DFT results

GaAlP<sub>2</sub> [P3m1, trigonal], uniaxial strain ∥ [0001]: -2% by GGA-PBE -> volume 20.6 Å^3/atom
zincblende ZnSe [F-43m, cubic] by GGA-PBEsol -> lattice thermal conductivity at 300 K, averaged over x, y and z 20.29 W m-1 K-1, orientation-averaged phonon thermal conductivity at 300 K for isotopically pure material 21.36 W m-1 K-1; vs measured: thermal conductivity 0.19 W/(cm K) (300 K, lattice part)
MgZn<sub>3</sub>O<sub>4</sub> [Cm, monoclinic] by PET-OMAD-S (machine-learned potential) -> bulk modulus B<sub>0</sub> 135 GPa
AlB2-type TaB<sub>2</sub> [P6/mmm, hexagonal] by PET-OMAD-S (machine-learned potential) -> volume 9.0 Å^3/atom; vs measured: volume 8.93 Å³/atom (diffraction)